Calculated properties

Experimentally, unstrained SrTe (Fm-3m) has a smallest direct gap of 3.6 eV (optical spectroscopy). Within PBEsol+SOC, rock-salt SrTe (Fm-3m, #225) ((001) in-plane biaxial strain of +1.6%, no out-of-plane cell relaxation) is found to have a computed E_g^dir of 2.133 eV.
Within HSE06@PBE, MgZnSn2O6 (R3) (on the lattice of MgZnGe2O6) is found to have a computed E_g^dir of 5.055 eV.